Calculated properties

Crystal, Space group, Functional, Result, experimental value
PdPt3Al8, Pm-3m, DFT (PBEsol), calculated band gap Eg 0.00 eV, -
zirconium monosulfide (ZrS), "I4_1md, No. 109", MS1, atomic volume 17.9 Å³/atom, ZrS (P4/nmm): volume 19.88 Å³/atom (diffraction)
CsInI2, "R-3m, No. 166", LAK, calculated direct band gap 3.007 eV, -
ScCuOTe, P4/nmm, hybrid DFT (HSE06), atomic volume 16.9 Å³/atom, -